Calculations on CuNiSn4 (space group R-3m) with HISS yield a lowest ω$_{opt}$(Γ) (< 0 if imaginary) of 67.23 cm-1.

Calculations on NbCuZn (space group P-6m2) with r²SCAN yield an atomic volume of 14.4 Å³ per atom.

Calculations on tetragonal TiCu$_2$Sn (space group P4/mmm, no. 123) (at the lattice parameters of TiCu$_2$Ge) with r2SCAN+rVV10 yield a DOS within ~0.2 eV of E$_F$ of 0.596 states/eV per atom and a mean Fermi velocity ⟨v$_F$⟩ of 3.637 10⁵ m/s.

With r²SCAN, we obtain for orthorhombic Ir$_2$RhCu (space group Pmm2, no. 25) a λ of 0.351 and an electron mean free path at 300 K of 5.874 nm.

With optB88-vdW, we obtain for trigonal ordered CdSe$_{0.5}$Te$_{0.5}$ (space group P3m1, no. 156) (remark: doubtful: it includes the strain energy of another functional's geometry) an E$_{form}$ of -0.48 eV per atom.

Calculations on rhombohedral HgBiAs (space group R3m, no. 160) with PET-OMat-S (machine-learned potential) (remark: doubtful: it relaxed to a cell whose proportions differ from the given one's by over 8%) yield a bulk elastic modulus of 18 GPa.

Calculations on monoclinic Na$_2$Ag$_3$F$_4$Br (space group Cm, no. 8) with LDA yield an E$_{form}$ of -1.55 eV per atom.

With PET-OMAD-S (machine-learned potential), we obtain for rhombohedral Ga$_6$AlP$_3$Sb$_4$ (space group R3m, no. 160) (remark: without LO-TO splitting) an ω$_{max}$(Γ) of 349 cm-1.

With PBEsol, we obtain for monoclinic Mg$_2$LiTlSe$_4$ (space group Cm, no. 8) a lowest ω$_{opt}$(Γ) (< 0 if imaginary) of 37.36 cm-1.

Calculations on monoclinic Na$_2$LiI$_3$Br$_6$ (space group C2/m, no. 12) with HSE06 yield an E$_{form}$ of -0.94 eV per atom.

Calculations on orthorhombic BeHgZnS$_3$ (space group Imm2, no. 44) with r2SCAN+D4 yield a lowest ω$_{opt}$(Γ) (< 0 if imaginary) of 32.54 cm-1, an average electronic part of the relative permittivity of 6.261 and a directionally averaged long-wavelength refractive index of 2.502.

Calculations on rhombohedral PbAl$_2$HfSe$_6$ (space group R-3, no. 148) with PBEsol (remark: doubtful) yield an effective mass of electrons of 0.61 m_0.

Calculations on LiCu3TiTe4 (space group P-43m) with HISS yield a calculated direct band gap of 2.243 eV.

In the lab, unstrained YCo2Ge2 (ThCr2Si2-type tetragonal, I4/mmm) shows a = 3.97, c = 10.06 Å (300 K, powder x-ray diffraction). Calculations on tetragonal YCo$_2$Ge$_2$ (space group I4/mmm, no. 139) ((001) in-plane biaxial strain of -3%) with r²SCAN yield a lattice parameter a of 3.805 Å, a lattice constant c of 10.36 Å, a density of 7.792 g/cm³, a mean nearest-neighbour (NN) spacing of 2.430 Å, a shortest bond length from Ge to its first coordination sphere of 2.288 Å and a distance from germanium to the furthest atom in its first coordination sphere of 2.639 Å.

Calculations on tetragonal YScTi (space group I4mm, no. 107) with HSE06 (remark: doubtful: it includes the strain energy of another functional's geometry) yield an E$_{form}$ of 0.23 eV per atom.

With r2SCAN+rVV10, we obtain for monoclinic ordered HfMoS$_{0.5}$Se$_{2.5}$Te (space group Pm, no. 6) an E$_{form}$ of -0.87 eV per atom.